DFT results

r²SCAN gives Ti substituting for Sn in CaBi2SnO6 (space group R3) (1 in 4) a theoretical largest eigenvalue gap in the neighborhood of the Fermi level of 3.374 eV and a theoretical energy gap between occupied and unoccupied states of 3.374 eV.
Measurements on Ni2Mo3O8 (P63mc) find a band gap of 1.7 eV (polar hexagonal A2Mo3O8 (kamiokite type), single crystal, optical transmittance). HSE06 gives Ni2Mo3O8 (space group P63mc) (remark: doubtful) a theoretical largest eigenvalue gap in the neighborhood of the Fermi level of 2.756 eV.
BEEF-vdW predicts that Ag3AsS4 (space group Pmn21) has a theoretical largest eigenvalue gap in the neighborhood of the Fermi level of 1.002 eV and a theoretical energy gap between occupied and unoccupied states of 0.452 eV.
HSE06 gives Rb2HgSnTe4 (space group I-42m) a theoretical largest eigenvalue gap in the neighborhood of the Fermi level of 1.439 eV and a theoretical energy gap between occupied and unoccupied states of 1.439 eV.
In experiments on ZnTe (F-43m), the band gap is 2.26 eV (bulk). HSE06 predicts that ZnTe (space group F-43m) has a theoretical largest eigenvalue gap in the neighborhood of the Fermi level of 2.221 eV and a theoretical energy gap between occupied and unoccupied states of 2.221 eV.
As measured, Si0.5Ge0.5 (alloy, amorphous) has an optical gap of 1.45 eV (film, hydrogenated a-Si,Ge:H, about 50 at.% Ge, glow discharge, Tauc plot). TASK gives a neutral Ge vacancy (next to 1 Ge and 3 Si) in SiGe (space group Amm2) (under +1.5% of biaxial strain in the (10-10) plane, 32-atom cell) (remark: doubtful: the cell, or its vacuum, may be too small for this result) a theoretical largest eigenvalue gap in the neighborhood of the Fermi level of 0.912 eV and a theoretical energy gap between occupied and unoccupied states of 0.912 eV.
HSE06 gives SiN2 (space group Pa-3) a theoretical largest eigenvalue gap in the neighborhood of the Fermi level of 6.889 eV and a theoretical energy gap between occupied and unoccupied states of 6.889 eV.
HSE06 gives Ga replacing Al (GaAl) in Al4PAs2Sb (space group I-42m) (substituted fraction x = 1/16) a theoretical largest eigenvalue gap in the neighborhood of the Fermi level of 1.808 eV and a theoretical energy gap between occupied and unoccupied states of 1.808 eV.